the CoMgRuSi (110) surface in No. 216 (12.3 Å film) was studied in DFT (LDA) (remark: doubtful: it includes the strain energy of another functional's geometry), where its surface energy per unit area equals 2.1 J m⁻².
A neutral Pt vacancy (site 1 of 3) in AgPt<sub>5</sub>Zn<sub>6</sub> in No. 65 (36-atom cell) was studied in hybrid DFT (HSE06), where its electronic DOS in a window of about ±0.4 eV centered on the Fermi energy equals 0.198 states/eV per atom.
the BaBi<sub>2</sub>Li<sub>4</sub> (11-20) surface in No. 166 (12.1 Å film) was studied in DFT-PBEsol, where its VBM depth below vacuum equals 3.8 eV.
The (10-10) surface of Sr6Pt2Pd in P-31m (12.7 Å film) was studied in DFT (r2SCAN), where its average nearest-neighbor distance equals 2.970 Å, its separation of the film's two opposite outermost atomic planes equals 10.60 Å and its minimum distance between any two atoms equals 2.931 Å.
Cu<sub>4</sub>Ge<sub>2</sub>Si<sub>2</sub>Y<sub>3</sub> in No. 8 was studied in MS-B86bl, where its theoretical E<sub>gap</sub> equals 0.0 eV.
the CaNi<sub>2</sub>P<sub>4</sub> (010) surface in No. 70 (9.2 Å film) was studied in r2SCAN+rVV10, where its electronic DOS in a window of about ±0.2 eV centered on the Fermi energy equals 0.434 states/eV per atom.
Within DFT (LDA), KFeCl3 in C2/m is found to have a largest atomic spin magnetic moment of 3.222 μ_B. When KFeCl3 (Pnma) is measured, the ordered moment is 4.1 μB (for Fe, 4.2 K, neutron powder diffraction).
Within hybrid DFT (HSE06), Ga substituting for Ge in ordered Ge<sub>0.5</sub>Si<sub>2</sub>Sn<sub>0.5</sub>C<sub>2</sub> in No. 82 (1 in 4) is found to have a theoretical largest gap near E<sub>F</sub> of 1.100 eV, a theoretical ε(lowest unoccupied) − ε(highest occupied) of 0.000 eV, a net spin magnetisation per cell of 1 μ_B and a largest atomic spin magnetic moment of 0.173 μ_B.
Within DFT-PBEsol, the Mo<sub>2</sub>Nb (110) surface in No. 139 (6.7 Å film) is found to have a theoretical E<sub>gap</sub> of 0.0 eV.
Within DFT-PBEsol, a neutral He interstitial in K3CaHP2O8 in C2/m (30-atom cell, from the pure elements) is found to have an E<sub>f</sub> of 0.4 eV.
C<sub>6</sub>Hf<sub>5</sub>Zr in No. 164 was studied in DFT (r2SCAN), where its cell length a equals 3.284 Å and its lattice parameter c equals 16.12 Å.
Within hybrid DFT (HSE06), Pd substituting for Pt (site 1 of 2) in NbPt<sub>3</sub> in No. 139 (16.7% Pd) is found to have an electronic DOS in a window of about ±0.4 eV centered on the Fermi energy of 0.344 states/eV per atom.
BaIrO<sub>6</sub>Pd in No. 149 was studied in BEEF-vdW, where its theoretical E<sub>gap</sub> equals 0.0 eV.
Pd<sub>8</sub>Sc<sub>2</sub>Te in No. 123 was studied in MS-B86bl, where its electronic DOS in a window of about ±0.4 eV centered on the Fermi energy equals 0.299 states/eV per atom.
Within HISS, the Au<sub>2</sub>Pd<sub>6</sub>Zr (100) surface in No. 12 (16.8 Å film) is found to have a theoretical E<sub>gap</sub> of 0.0 eV.
A (100)-oriented film of InP (about 14 Å thick, with N for the outermost P) was studied in HISS, where its electron affinity equals 4.3 eV.
Within hybrid DFT (HSE06), NbMo3Co3 in P-6m2 is found to have a V/N of 13 A^3/atom.
GaAl2BN4 in I-4 was studied in hybrid DFT (HSE06), where its theoretical E<sub>gap</sub> equals 4.3 eV.
Pb substituting for Ta in IrSiTa in No. 62 (1 in 8) was studied in DFT-PBEsol, where its electronic DOS in a window of about ±0.4 eV centered on the Fermi energy equals 0.409 states/eV per atom.
A neutral Ir vacancy in AuIn<sub>4</sub>IrSr<sub>2</sub> in No. 38 (32-atom cell) was studied in optB88-vdW, where its electronic DOS in a window of about ±0.4 eV centered on the Fermi energy equals 0.480 states/eV per atom.
Within DFT (LDA), Pb substituting for Si in β-SiZr (1 in 12) is found to have an electronic DOS in a window of about ±0.4 eV centered on the Fermi energy of 0.370 states/eV per atom.
CaGeSr<sub>2</sub>Te<sub>4</sub> in No. 10 was studied in DFT (r2SCAN), where its V/N equals 34 A^3/atom.
Within DFT (r2SCAN), the Au<sub>4</sub>GeZn (010) surface in No. 70 (8.9 Å film) (remark: doubtful: it includes the strain energy of another functional's geometry) is found to have a surface energy per unit area of 0.8 J m⁻².
the ordered Sn<sub>0.2</sub>Ge<sub>0.8</sub>S<sub>0.4</sub>Se<sub>0.6</sub> (11-20) surface in No. 160 (3.9 Å film) was studied in DFT-PBEsol, where its electron affinity equals 3.9 eV.
the AlPd<sub>3</sub> (101) surface in No. 140 (8.9 Å film) was studied in DFT (r2SCAN), where its surface energy per unit area equals 1.5 J m⁻².
Within DFT-PBEsol, Ca<sub>2</sub>Pd in No. 189 is found to have a C33 of 54.00 GPa, a C44 of 27.24 GPa, a Voigt-Reuss-Hill Poisson ratio ν<sub>VRH</sub> of 0.314, an aggregate compressional wave velocity V<sub>P</sub> of 4.053 km/s, a transverse sound velocity v<sub>t</sub> of the polycrystalline aggregate of 2.112 km/s and a Debye characteristic temperature from elastic data of 237.7 K.
Mn substituting for Mo (next to 9 Ge) in Ge<sub>7</sub>Mo<sub>3</sub>SiTa in No. 6 (1 in 6) was studied in DFT (r2SCAN), where its substitution energy equals 1.3 eV.
Mo substituting for Ti (site 1 of 5) in Ga<sub>11</sub>Ti<sub>5</sub> in No. 99 (10% Mo) was studied in DFT-PBEsol, where its electronic DOS in a window of about ±0.4 eV centered on the Fermi energy equals 0.444 states/eV per atom.
Ag substituting for Pt in Pt2CuIn4 in R-3m (1 in 8) was studied in SevenNet-l3i5 (machine-learned potential), where its substitution energy equals 1.2 eV.
Within r2SCAN+rVV10, the B<sub>3</sub>FeMn (001) surface in No. 63 (5.9 Å film) is found to have a net magnetic moment μ of 0.8 Bohr magnetons per atom.
Within DFT-PBEsol, the Os<sub>2</sub>Si<sub>2</sub>Y (100) surface in No. 139 (6.2 Å film) is found to have a surface energy per unit area of 2.6 J m⁻².
The (110) surface of CoNi3Al3 in Imm2 (10.5 Å film) was studied in BLYP, where its electron work function equals 4.0 eV.